| Compound | Symmetry | System | Theory | Remark | Result | experiment |
|---|---|---|---|---|---|---|
| orthorhombic CrB | - | - | AM05 | - | magnetization M 0.00 μB/atom | - |
| rock-salt NaCl | Fm-3m | r²SCAN-relaxed geometry | QSGW | - | calculated bandgap 9.78 eV | band gap = 8.5 eV (NaCl structure, approximate value) |
| orthorhombic perovskite GaLaO3 | - | - | r²SCANh | - | volume 11.7 Å³ per atom | volume = 11.78 Å³/atom (diffraction) |
| HgCl2 | Pnma | - | PBE0 | it relaxed far from the starting structure | volume 32.5 Å³ per atom | volume = 27.37 Å³/atom (diffraction) |
| L12 Rh3Nb | - | - | optB86b-vdW | - | a-axis length 3.869 Å | a = 3.865 Å (L1_2) |
| Ti2InC | P63/mmc | on the r2SCAN structure | RPA | - | B0 134 GPa | bulk modulus = 148 GPa (MAX phase) |
| Mo5Ge3 | P63/mcm | - | r2SCAN meta-GGA | - | energy of cohesion 4.96 eV atom⁻¹ | - |
| RbYTe2O6 | Pnma | - | DFT (PBE) | - | a-axis length 13.940 Å; lattice parameter b 6.083 Å; unit cell dimension c 9.179 Å | a = 13.728, b = 6.041, c = 8.632 Å (298 K, diffraction, on the paper's own axes) |
| Mn2Nb | P63/mmc | - | r²SCAN+D4 | - | a-axis length 5.012 Å; unit cell dimension c 8.024 Å | a = 4.89, c = 7.997 Å (C14 Laves, MgZn2-type, 300 K, single crystal XRD) |
| rock-salt NaBr | Fm-3m | - | DFT (PBEsol) | - | second-order elastic constant C33 45.5 GPa; second-order elastic constant C44 9.3 GPa; second-order elastic constant C66 9.3 GPa | C44 = 9.7 GPa (rock-salt, single crystal, 293 K) |
| LiH | Fm-3m | - | DFT (PBE) | - | second-order elastic constant C33 82.9 GPa; second-order elastic constant C44 48.6 GPa; second-order elastic constant C66 48.6 GPa | C44 = 42.4 GPa (single crystal, ultrasonic sound velocity) |
| NbGdBa2O6 | I4/m | - | RPBE | - | high-frequency dielectric constant 4.91 | - |